Simulation summary

DFT (r2SCAN) gives HfNbC2 (R3m, #160) a volume of 12.1 Å³/atom. DFT (LDA) gives Zn2Hg2SSeTe2 (Cmm2) a volume of 26.5 Å³/atom. hybrid DFT (HSE06) predicts that Mg3Zn3S2Te3Se (Cm, #8) has a volume of 26.6 Å³/atom. DFT (PBEsol) gives Ba2SrIn4O9 (R32, #155) a volume of 15.1 Å³/atom. r2SCAN+SOC gives Ca3AuN (Pm-3m) a volume of 22.0 Å³/atom. As measured, it has a volume of 22.42 Å³/atom (diffraction). HSE06+D3(BJ) predicts that TiSnSe4 (C2/m, #12) (+1.2% equibiaxial strain in (100)) has a volume of 23.1 Å³/atom. DFT (PBEsol) gives W2IrPt (Cmmm, #65) a volume of 14.9 Å³/atom. EAM (force field) gives Pt5Cu (P-62m, #189) a volume of 14.4 Å³/atom.